Calculated properties

At the HSE06 level, Sn2Mo2S3Se5 (P3m1) (remark: doubtful: it includes the strain energy of another functional's geometry) shows a formation energy of -0.31 eV atom⁻¹.
According to HSE06, TaReTe4 (Pmma) has a strong-absorption onset (α = 10 μm⁻¹) of 1.323 eV, a 589 nm reflectivity of 42.17 %, a 589 nm refractive index of 4.441, a 589 nm extinction coefficient of 1.056, a 193 nm refractive index of 1.534 and a 193 nm extinction coefficient of 2.385.
At the r²SCAN level, Co2Pt2Ni3 (C2/m) shows a DOS near EF (about ±0.2 eV) of 0.810 states/eV per atom, a near-EF spin polarization of -65.51 %, a Voigt–Reuss–Hill shear modulus of 94.00 GPa, a Young's modulus (Voigt–Reuss–Hill average) of 247.2 GPa, a largest atomic spin magnetic moment of 2.088 μ_B and a Hill-averaged Poisson ratio of 0.315.
According to PBEsol, Zr2TaGe6 (C222) has a theoretical E_gap of 0.00 eV.
At the PET-OMAD-S (machine-learned potential) level, chalcopyrite MgSiP2 (I-42d) (under uniaxial strain of +1% in the [100] direction) shows an energy difference ΔE with respect to the unstrained lattice of 0.473 meV/atom and a tension-positive uniaxial stress of 0.701 GPa.
At the HSE06 level, L12 TiPt3 (Pm-3m) (under uniaxial strain of +0.5% in the [001] direction) shows a theoretical E_gap of 0.00 eV.
According to LDA, CaLu3Se4 (Cmmm) (remark: doubtful: it includes the strain energy of another functional's geometry) has a formation energy of -1.77 eV atom⁻¹.
At the r²SCAN level, Na2MnSnSe4 (I-4) (under uniaxial strain of -1.2% in the [001] direction) shows a net spin moment of 0.00 Bohr magnetons per atom.
At the revM11 level, Sb6S4Se2Te3 (Cm) shows a theoretical E_gap of 4.35 eV.
According to PBEsol, Co2AuCu2In (P3m1) (under 4 GPa) has a DOS near EF (about ±0.2 eV) of 1.019 states/eV per atom, a near-EF spin polarization of -60.38 % and a largest atomic spin magnetic moment of 1.117 μ_B.
At the rVV10 level, C6FI2N3O6 (C2) (under uniaxial strain of +1% in the [001] direction) shows an energy difference ΔE with respect to the unstrained lattice of 0.082 meV/atom and a tension-positive uniaxial stress of 0.053 GPa.
According to HSE06+D3(BJ), C4H10O (P1) (under 3 GPa) has a lowest q = 0 optical phonon frequency ν_opt (minus sign if imaginary) of 72.00 1/cm.
According to r²SCAN, rock-salt LaSb (Fm-3m) has a formation energy of -1.54 eV atom⁻¹. When it is measured, the formation enthalpy is -261.1 kJ/mol (300 K, direct-reaction isoperibol calorimetry).
At the rev-vdW-DF2 level, Ta2Se8ICl (P1) (on the lattice of Ta2Te8ICl) shows a DOS near EF (about ±0.4 eV) of 0.543 states/eV per atom.
According to PET-OMAD-S (machine-learned potential), Li2CdMg (F-43m) has a bulk modulus B of 32 GPa.
According to mBJ, SrCaSb4O8 (Cm) has a median photon energy of the optical transitions of 7.645 eV.
According to WC, ScGaO3 (P63/mmc) (on the lattice of ScInO3) has a hole effective mass (harmonic mean over directions) of 0.512 m_0.
At the LDA level, TaSn (P63/mmc) shows a DOS near EF (about ±0.2 eV) of 1.151 states/eV per atom.
At the PET-OMat-S (machine-learned potential) level, Ru2Si (P63/mmc) shows an average volume per atom of 13.4 Å^3/atom.
At the evGW0@PBEsol level, Sc4Li4Te7Se (R3m) shows a theoretical minimum vertical band gap of 1.799 eV.
According to MACE-MPA-0 (machine-learned potential), GdNiMg4Ge2 (R-3m) has a lowest q = 0 optical phonon frequency ν_opt (minus sign if imaginary) of 62.74 1/cm.
According to vdW-DF2, Cs3Ag2I (P4/mmm) has a hole effective mass (harmonic mean over directions) of 0.294 m_0, a Voigt–Reuss–Hill shear modulus of 5.73 GPa, a Young's modulus (Voigt–Reuss–Hill average) of 14.36 GPa, a single-crystal elastic constant C11 of 18.49 GPa and a single-crystal elastic constant C12 of 5.43 GPa.
According to HSE06+D3, In2SnI6 (R3) has a theoretical minimum vertical band gap of 2.324 eV.
At the HSE06 level, Cu3AsSeS3 (Ama2) (remark: doubtful: it includes the strain energy of another functional's geometry) shows an energy per atom referenced to the Cm atomic arrangement of 3.774 meV/atom.